hcp Cu
functional: GGA-PBEsol
atomic volume: 11.3 A^3/atom
lab value: Cu (Fm-3m): volume 11.81 Å³/atom (diffraction)

tetragonal RbTaO3 [P4mm]
functional: GGA-PBE
atomic volume: 17.1 A^3/atom
lab value: RbTaO3 (C2/m): volume 16.53 Å³/atom (diffraction)